Ru3CoNiGa5 (P4mm), at a pressure of 8 GPa; DFT-PBEsol; computed band gap: 0.0 eV
TaNbO4 (Pmn21); DFT-HSE06; computed band gap: 0.0 eV
W2Co3Ni3 (R32), +2.25% biaxial strain parallel to (0001), zero out-of-plane strain; DFT-PBEsol; computed band gap: 0.0 eV
NbCr2Se5S (Cm); DFT-HSE06; computed band gap: 0.0 eV
Ti4Pd4Cu4Ga2AlIn (I-42m), keeping the Zr4Pd4Cu4Ga2AlIn lattice; DFT-PBEsol; computed band gap: 0.0 eV
Cu2ZnSiS2Se2 (Fmm2), at a pressure of 8 GPa; GW (G0W0 from HSE06); computed band gap: 2.4 eV
Fe5Co2Pt (F222), keeping the Fe5Co2Ni lattice; DFT-PBEsol; computed band gap: 0.0 eV
Mn2AlB2 MAB phase (Cmmm), +2.4% biaxial strain parallel to (001), zero out-of-plane strain; PBEsol+DMFT; computed band gap: 0.0 eV; vs experiment: unstrained Mn2AlB2 (Cmmm): band gap = 0 eV (metallic, no gap)
Nb4Ru2Mo3 (P-3m1); WC; computed band gap: 0.0 eV
Nb6CuAsP (P-6), under biaxial strain of -1.2% in the (0001) plane; optB88-vdW; computed band gap: 0.0 eV
ZrHf4Co (P4/mmm), +2.4% uniaxial deformation along [001]; PBEsol+DMFT; computed band gap: 0.0 eV
CoNi4Si10 (C2/m); DFT (LDA); computed band gap: 0.0 eV
UNiGa5 (P4/mmm); DFT-HSE06 (remark: not the ground state); computed band gap: 0.0 eV; vs experiment: band gap = 0 eV (a metal, no gap)
CS14 (R-3m); GW (G0W0 from PBE); computed band gap: 4.2 eV
Y2Ag2Cd3 (C2/m); DFT-HSE06; computed band gap: 0.0 eV
HfZrNi2Au (Cmmm), +2% biaxial strain in the (001) plane, other dimensions held; revTPSS; computed band gap: 0.0 eV
β-cristobalite SiO2 (I-42d); DD-r2SCANH; computed band gap: 10.6 eV; vs experiment: SiO2 (amorphous, fused silica): band gap = 8.9 eV
Sn5STe4 (Imm2), at a pressure of 2 GPa; HSE12s; computed band gap: 0.0 eV
Al2Ge3 (Fmmm); DFT-HSE06; computed band gap: 0.0 eV
CaCrRh2 (P4/mmm); DFT-HSE06; computed band gap: 0.0 eV
K2ZrF6 (P-62m); DFT-HSE06; computed band gap: 9.0 eV
Pb2ZnReO6 (I4/m); OFR2; computed band gap: 0.0 eV
ScPt3Ge (P4mm); DFT (LDA); computed band gap: 0.0 eV
PbCd3S3Se (R3m); DFT-HSE06; computed band gap: 1.8 eV